Calculated properties

We ran Boltzmann equation in r²SCAN+U on Li5VSi2O8 [No. 4] (temperature: 300) and found that its mean width of the phonons, as a share of their frequency, at 300 K by the Boltzmann equation in r2SCAN+U is 2.01 % and its share of the lattice thermal conductivity that is tunnelling between modes at 300 K by the Boltzmann equation in r2SCAN+U is 10.41 %.
When wurtzite-stannite Cu2MnSiS4 is calculated with r²SCAN, the volume is 18.4 Å³/atom.
When defect chalcopyrite HgIn2Te4 [No. 82] is calculated with r²SCAN+rVV10, the shear modulus is 15 GPa and the Young's modulus is 38 GPa.
When BaPd [No. 63] is calculated with r²SCAN, the energy of formation is -0.58 eV/atom.
When a (10-11)-oriented surface of C3A (Ca3Al2O6) [No. 146] is calculated with r²SCAN, the surface energy is 1.18 J/m2.
We ran r²SCAN on the (011) surface of YHf2N2 [Immm] and found that its work function is 3.70 eV.
When AsS2 [No. 12] is calculated with r²SCAN+rVV10, the net moment is 0.00 μB/atom.
We ran HSE06 on beta-TaON [P21/c] and found that its calculated least direct gap is 3.36 eV and its calculated band gap with spin-orbit coupling is 3.12 eV. Measurements on it find a smallest direct gap of 2.67 eV (powder, optical) and an optical gap of 2.4 eV (at an unstated temperature, by diffuse reflectance).
We ran r²SCAN+rVV10 on CdIn2SnAs4 [No. 121] and found that its volume is 28.1 Å³/atom.
We ran HSEsol on B3 beryllium telluride and found that its energy of formation is -0.50 eV/atom.
When clinopyroxene SrMnGe2O6 is calculated with r²SCAN+U, the bulk modulus is 102 GPa.
When MgTiN2 [No. 166] is calculated with r²SCAN, the density is 4.27 g/cm³, the energy above competing phases is -120 meV/atom and the cohesive energy is 5.56 eV/atom.
When a Ga2SiS(1 1 0) slab [No. 122] is calculated with r²SCAN+rVV10, the ionization energy is 5.34 eV.
When KNbO3 [Pm-3m] is calculated with B3LYP, the calculated least direct gap is 3.85 eV, the calculated band gap with spin-orbit coupling is 3.12 eV, the density is 4.62 g/cm³ and the energy above competing phases is 18 meV/atom. In experiments on it, the density is 4.634 g/cm³ (cubic perovskite, calculated from crystal structure).
When Mg2Cd3TeS4 [No. 119] is calculated with r²SCAN+rVV10, the density is 4.16 g/cm³, the energy above competing phases is 51 meV/atom and the cohesive energy is 3.29 eV/atom.
We ran r²SCAN on Hf2Pt3Zn [P4mm] and found that its density is 16.36 g/cm³, its energy above competing phases is 21 meV/atom, its cohesive energy is 6.25 eV/atom and its states at Fermi level is 0.30 per eV per atom.
When ternary skutterudite Rh2Ge3S3 is calculated with r²SCAN, the volume is 18.0 Å³/atom.
We ran r²SCAN on SrTiGeO5 [No. 14] and found that its shear modulus is 48 GPa and its Young's modulus is 126 GPa.
We ran r²SCAN+rVV10 on a Cs4NbO4(1 0 0) slab [No. 82] and found that its work function is 1.84 eV.
When Rb2SnAs2 [No. 72] is calculated with r²SCAN+rVV10, the Debye mean of the sound speeds is 1.43 km/s, the highest sound speed in any direction is 3.64 km/s, the lowest sound speed in any direction is 0.62 km/s, the acoustic impedance of a polycrystal is 11.2 MRayl and the least lattice thermal conductivity at 300 K by Cahill's model is 0.27 W/(m K).
We ran strained cells' stresses (r²SCAN+rVV10) on thallium bismuth diselenide (TlBiSe2) [No. 166] and found that its longitudinal modulus, as AMSET was given it is 73 GPa.
When inverse spinel nickel gallium oxide [No. 74] is calculated with Boltzmann equation in the hybrid HSE06 (remark: without scattering by spins), the ratio of the best direction's lattice thermal conductivity to the worst's at 300 K by the Boltzmann equation in HSE06 is 1.03, the lattice thermal conductivity in its worst direction at 300 K by the Boltzmann equation in HSE06 is 34.81 W/(m K) and the mean lattice thermal conductivity in HSE06 at 300 K is 35.17 W/(m K). Measurements on NiGa2O4 (alloy, Fd-3m) find a thermal conductivity of 9 W/(m K) (film, 50 nm, 295 K, time-domain thermoreflectance).
When La3BiTe2 [No. 65] is calculated with r²SCAN, the shear modulus is 29 GPa and the Young's modulus is 73 GPa.
When Mn2SnS4 [No. 62] is calculated with r²SCAN, the energy of formation is -0.81 eV/atom.